When Co$_3$Lu$_2$Si$_5$ (C2/c) is calculated with r2SCAN, the Lu 5d orbital occupancy per atom is 2.5, the DOS-weighted average of E − E$_F$ over occupied Lu 5d states is -3.53 eV, the Lu 4f orbital occupancy per atom is 14, the DOS-weighted average of E − E$_F$ over occupied Lu 4f states is -4.73 eV, the Co 3d orbital occupancy per atom is 8.0 and the DOS-weighted average of E − E$_F$ over occupied Co 3d states is -2.20 eV.

When BaGd$_2$S$_4$ (Pnma) is calculated with r2SCAN+rVV10, the shear modulus G is 32.8 GPa, the Young modulus is 83.4 GPa, the Poisson's ratio σ is 0.27, the crystal density is 5.29 g/cm³, the B is 59.9 GPa and the elastic anisotropy index Aᵁ is 0.18. As measured, it has a density of 5.13 g/cm³ (CaFe2O4 type, pycnometry).

When LiNp5S8 (P1) is calculated with r2SCAN, the fully spin-polarised energy range at the top of the valence band is 1.46 eV and the conduction band edge splitting ΔE$_c$ between spin channels is 0.27 eV.

We ran HSE06 on Br$_{12}$KMn$_5$ (C2/m) and found that its calculated bandgap energy is 0.00 eV.

We ran r2SCAN on B$_3$H$_8$Rb (Cmcm) and found that its r2SCAN band gap without spin-orbit coupling is 6.29 eV.

We ran r2SCAN on HfN$_4$Np$_2$U (P2/m) and found that its N(E$_F$) is 0.48 per eV per atom.

We ran r2SCAN+U on Fe$_{11}$Ga$_{13}$O$_{32}$ (P-1) and found that its energy above hull (E$_{hull}$) is 16 meV atom⁻¹ and its crystal density is 5.74 g/cm³.

We ran r2SCAN on TiMnCoGa (Pmmm) and found that its absorptive part ε$_2$ of the interband dielectric function averaged from 800 to 2500 nm is 37.

When BaB2S4 (P21/c) is calculated with r2SCAN, the Ba 5p orbital occupancy per atom is 6.0, the Ba 5p-band center vs. VBM (occupied states) is -12.34 eV, the B 2p orbital occupancy per atom is 2.3, the S 3p orbital occupancy per atom is 4.6 and the S 3p-band center vs. VBM (occupied states) is -2.71 eV.

We ran r2SCAN on Mg$_4$PtSn$_3$ (P4/mmm) and found that its bandgap calculated with spin–orbit coupling (SOC) is 0.00 eV.

When Cs2TiF5 (Pmmm) is calculated with HSE06, the magnitude of the largest Ti magnetic moment within atomic spheres is 0.71 μ_B.

When C$_3$F$_4$ (Pbcn) is calculated with r2SCAN+rVV10 shifted to the HSE06 gap, the refractive index extrapolated to infinite wavelength is 1.54, the electronic contribution to the dielectric constant is 2.36, the real part of the complex refractive index at 589 nm is 1.55, the Δn (long-wavelength limit) is 0.019, the birefringence at a wavelength of 589 nm is 0.024 and the Abbe number is 64.

We ran r2SCAN+rVV10 on Ag$_2$Ca$_3$Sb$_4$Zn$_2$ (P-3m1) and found that its Re(ε) at 633 nm is 24 and its imaginary dielectric function ε$_2$(633 nm) is 6.1.

We ran r2SCAN on Al$_{16}$Fe$_3$Zr$_4$ (P4/mmm) and found that its magnetic moment is 0.00 μ_B/atom.

We ran r2SCAN on K3NaCd2F9 (P-3m1) and found that its Drude plasma frequency is 0.79 eV, its Fermi-surface rms average of v$_F$ is 1.47 ×10⁵ m/s, its ρ$_{0λ}$ product is 122 ×10⁻¹⁶ Ω m², its smallest principal plasma frequency is 0.49 eV, its max. plasma freq. is 0.90 eV and its ρ$_{0λ}$ along the best axis is 96.0 ×10⁻¹⁶ Ω m².

We ran r2SCAN+rVV10 shifted to the HSE06 gap on AlO$_8$Te$_2$V (P2$_1$/c) and found that its refractive index extrapolated to infinite wavelength is 2.11, its electronic contribution to the dielectric constant is 4.47, its real part of the complex refractive index at 589 nm is 2.18, its Δn (long-wavelength limit) is 0.141, its birefringence at a wavelength of 589 nm is 0.157 and its Abbe number is 23.

When UO$_2$(O$_2$)·4H$_2$O (C2/c) is calculated with r2SCAN+rVV10, the energy above hull (E$_{hull}$) is 18 meV atom⁻¹, the cohesive energy E$_c$ is 4.30 eV per atom, the crystal density is 3.90 g/cm³ and the formation energy with SOC is -1.511 eV per atom. Measurements on it find a density of 3.58 g/cm³ (studtite) and a formation enthalpy of -2344 kJ/mol for UH8O8 (at 25 °C, by oxide melt solution calorimetry).

When AlF$_6$RbV (Imma) is calculated with r2SCAN+U, the shortest Al–F bond length is 1.79 Å, the shortest V–F bond length is 2.06 Å and the shortest Rb–F bond length is 2.88 Å.

We ran r2SCAN on Sr2PtSn6 (P-3m1) and found that its avg. Bader charge (Sr) is 1.35 e, its avg. Bader charge (Pt) is -1.18 e and its avg. Bader charge (Sn) is -0.25 e.

We ran r2SCAN on AlIr$_5$Nb$_4$ (P4/mmm) and found that its partial DOS of Nb 4d states at E$_F$ per eV and Nb atom is 0.95, its partial DOS of Ir 5d states at E$_F$ per eV and Ir atom is 0.38 and its partial DOS of Al 3p states at E$_F$ per eV and Al atom is 0.11.

We ran r2SCAN on Au$_3$RbTl$_4$ (P4/mmm) and found that its avg. Bader charge (Rb) is 0.77 e, its avg. Bader charge (Au) is -0.61 e and its avg. Bader charge (Tl) is 0.26 e.

When F$_8$GaLi$_2$Mo (Cmmm) is calculated with r2SCAN+U, the magnetic moment is 0.25 μ_B/atom.

We ran r2SCAN on Pd$_8$Si (I4/mmm) and found that its perceptual lightness L* is 85, its redness (a*) is 0.00, its yellowness (b*) is 5 and its C* is 5.

When In$_4$Mg$_5$Pd (P4/mmm) is calculated with r2SCAN, the perceptual lightness L* is 92, the redness (a*) is 0.00, the yellowness (b*) is 1 and the C* is 1.